Calculated properties

Q: What does r2SCAN meta-GGA give for tetragonal ZnBe2MoN4 in I-4?
A: The electronic permittivity by r2SCAN is 6.95.

Task: estimate the r2SCAN meta-GGA result for monoclinic Ba2Mg3As2Te2 in P2/m.
Answer: electronic permittivity by r2SCAN 6.51

Task: estimate the r2SCAN meta-GGA result for tetragonal AlPO4 in P-42_1c.
Answer: electronic permittivity by r2SCAN 1.78
In experiments on AlPO4 (P3221), the electronic permittivity is 2.35 (along c, optical value quoted from Weber's handbook).

Task: estimate the r2SCAN meta-GGA result for vacancy-ordered double perovskite Cs2HfBr6.
Answer: electronic permittivity by r2SCAN 3.31